First-principles data

1. Ca$_{2}$Al$_{2}$O$_{5}$ (Ima2), at 8 GPa: SevenNet-0 (machine-learned potential) volume 11.0 Å³ per atom
2. Heusler Co2FeGe (Fm-3m): LDA volume 10.9 Å³ per atom
3. V$_{2}$PdCu (P4/mmm): PET-OMat-S (machine-learned potential) volume 13.4 Å³ per atom
4. PtCuPTe$_{2}$ (Cmc2$_{1}$), +1% biaxial strain in the (100) plane: PBEsol volume 21.3 Å³ per atom
5. Ti$_{3}$Cu (Pm$\bar{3}$m), -1% biaxial strain in the (110) plane: EAM (force field) volume 16.2 Å³ per atom [experiment: unstrained Ti3Cu (P4/mmm): volume = 15.53 Å³/atom (diffraction)]
6. Si$_{4}$CSn$_{3}$ (R3m), at 3 GPa: r2SCAN volume 22.2 Å³ per atom
7. BaMg2Si2O7 (C2/c), +1% uniaxial strain along [100]: r2SCAN volume 13.2 Å³ per atom [experiment: unstrained BaMg2Si2O7 (C2/c): volume = 13.19 Å³/atom (diffraction)]
8. Hf4MoIr3 (I4/mmm): r2SCAN volume 17.4 Å³ per atom
9. Ag5Al2 (I4/mmm), at 2.5 GPa: r2SCAN volume 16.2 Å³ per atom
10. MnFeAu$_{4}$Zn$_{2}$ (P4/mmm): PET-OMat-S (machine-learned potential) volume 16.0 Å³ per atom
11. GeSe2 (P41212): r2SCAN volume 27.9 Å³ per atom
12. Mn2ClI5 (Amm2): r²SCAN+rVV10 volume 33.1 Å³ per atom